First-principles data

Compound & Space group & Case & Theory & Remark & Result & measured \\
\hline
monoclinic CuZr & Cm & under biaxial strain of +1.5% in the (010) plane & revPBE & - & DOS within ~0.2 eV of EF 0.997 states/eV per atom & - \\
hexagonal AlV & P-6m2 & under biaxial strain of -0.75% in the (0001) plane & PBE & - & mean atomic volume 14.3 Å³ per atom & - \\
trigonal Ca6As3Br2Cl & P31m & - & r2SCAN & - & calculated smallest direct gap 2.239 eV & - \\
Pb3ZnSnS5 & I4mm & at 2 GPa & PBEsol & - & calculated band-gap energy 0.16 eV & - \\
cubic PbSi3C4 & P-43m & - & PBEsol & - & ρ_calc 5.895 g cm⁻³; avg. NN distance rNN 1.956 Å; cell length a 4.573 Å & - \\
hexagonal Cs3AuS & P6_3/mmc & - & PBEsol & without LO-TO splitting & maximum zone-center phonon frequency (no LO-TO splitting) 227 cm^-1 & - \\
CsCl-type IrAl & - & - & r2SCAN & - & mean atomic volume 13.4 Å³ per atom & - \\
trigonal SrMg2N2 & P-3m1 & - & PBE & - & mean atomic volume 14.7 Å³ per atom & - \\
rhombohedral Fe2Ni3 & R-3m & under biaxial strain of +1.5% in the (0001) plane & PBEsol & doubtful & DOS within ~0.2 eV of EF 1.196 states/eV per atom; spin polarization around the Fermi energy -60.72 %; largest single-site spin moment (m_max) 2.472 Bohr magnetons; strain energy 5.755 meV/atom & - \\
fully lithiated graphite (LiC6) & - & - & rSCAN & - & mean atomic volume 8.3 Å³ per atom & - \\
willemite-II Si3N4 & - & - & PBEsol & - & calculated smallest direct gap 4.129 eV & Si3N4 (c (cubic), Fd-3m): band gap 4.8 eV \\
Nb2Se3 & P21/m & +1.2% uniaxial strain along [100] & r2SCAN & - & DOS within ~0.2 eV of EF 0.459 states/eV per atom & - \\
wurtzite ZnTe & P6_3mc & P = 6 GPa & PBEsol & - & calculated band-gap energy 1.63 eV & ZnTe (P63mc): band gap 2.3 eV (nanostructure, micro-photoluminescence of single nanowires at room temperature) \\
ZnSnO3 & P2/c & - & PBE & - & lowest zone-center optical phonon frequency (negative if imaginary) 39.63 cm^-1 & - \\
monoclinic NaAgCuF4 & Pc & [010]–[001] shear strain: +6.75% & PBEsol+U & - & largest single-site spin moment (m_max) 0.748 Bohr magnetons & - \\
tetragonal ordered Ba0.5Ca0.5ZrO3 & P4/mmm & - & PBE & - & calculated band-gap energy 3.23 eV & - \\
rutile TiO2 & - & +3% strain applied along the [110] axis & MACE-MPA-0 (machine-learned potential) & - & strain energy 10.21 meV/atom; uniaxial stress (tension positive) 9.816 GPa & - \\
trigonal ordered GaP0.5As0.5 & P3m1 & under biaxial strain of +1.5% in the (0001) plane & PBEsol & - & cell length a 3.967 Å; cell length c 6.412 Å; ρ_calc 4.662 g cm⁻³; avg. NN distance rNN 2.396 Å; d_min(As–first shell) 2.441 Å; maximum first-shell As–neighbour separation r_max 2.459 Å & - \\
orthorhombic Cu3NbTe2S2 & Cmm2 & in the Cu3NbSe2S2 lattice & PBEsol & doubtful & electron effective mass 0.95 m₀ & - \\
monoclinic NiIrCl6 & C2 & -1.5% strain applied along the [100] axis & PBE+D3(BJ) & - & mean atomic volume 21.4 Å³ per atom & - \\
tetragonal ordered Ba0.5Sr0.5TiO3 & P4/mmm & - & HSE03 & - & calculated smallest direct gap 3.144 eV & Ba0.5Sr0.5TiO3 (alloy, Pm-3m): smallest direct gap 3.96 eV (film, optical transmittance) \\
monoclinic K2SbNbO6 & Pm & [100]–[010] shear strain: +1.5% & r2SCAN & - & electron effective mass 0.27 m₀ & - \\
tetragonal Sr2CaSn3O9 & P4/mmm & P = 4.5 GPa & PET-OMAD-S (machine-learned potential) & - & mean atomic volume 12.9 Å³ per atom & - \\
α-PbO & P4/nmm & - & HSE06 & - & calculated smallest direct gap 3.273 eV & smallest direct gap 2.84 eV (300 K, optical absorption) \\